Sr2CuO2Br [R-3m], (11-20) surface, 8.0 Å film by HSEsol -> theoretical minimum vertical band gap 3.056 eV
ordered AlAs0.6Sb0.4 [Imm2], (100) surface plane, 8.3 Å thick film by PBEsol+D3 -> theoretical minimum vertical band gap 0.998 eV
ordered In0.5Al0.5Sb [R3m], (11-20) surface plane, 4.5 Å thick film by HSE06@PBE -> theoretical minimum vertical band gap 1.948 eV
AsSe2 [C2], 2D sheet, N = 2 layers by HSE03 -> theoretical minimum vertical band gap 2.244 eV
TeSe2 [C2], 2D sheet, N = 3 layers by SCAN+rVV10 -> theoretical minimum vertical band gap 1.370 eV
SrPtH4 [Immm] by DFT (PBEsol) -> theoretical minimum vertical band gap 1.816 eV
BaCuAs [I41md] by HSE06 hybrid DFT -> theoretical minimum vertical band gap 0.730 eV, direction-averaged hole mass m_h (harmonic mean) 0.418 m0
In2ZrF6 [C2/m], (010) surface plane, 15.5 Å thick film by HSE12s -> theoretical minimum vertical band gap 4.114 eV
ordered HfS0.5Te1.5 [C2/m] by HSE12 (remark: doubtful) -> theoretical minimum vertical band gap 0.416 eV
Sb2S2Te [R-3m], 2D sheet, 1 layer thick by HSE06+D3 -> theoretical minimum vertical band gap 1.637 eV
SrLaAgSe3 [P21/m], (100) surface, 22.9 Å film by HSE06 hybrid DFT -> theoretical minimum vertical band gap 1.971 eV
InGa2P2Sb [Cm], (010) surface plane, 6.2 Å thick film by r2SCAN meta-GGA -> theoretical minimum vertical band gap 0.953 eV
MgCd2HgTe4 [R3m] by DFT (PBEsol) -> theoretical minimum vertical band gap 0.326 eV
PbSnO3 [C2/m], (100) surface plane, 6.3 Å thick film by HSE06 hybrid DFT -> theoretical minimum vertical band gap 4.090 eV; vs expt.: bulk PbSnO3 (Fd-3m): band gap 2.8 eV (powder, UV-vis diffuse reflectance)
KNaCd2Sb2 [P-3m1] by HSE06 hybrid DFT -> theoretical minimum vertical band gap 0.550 eV
ZnO2 [Pa-3] by HSE06 hybrid DFT -> theoretical minimum vertical band gap 4.582 eV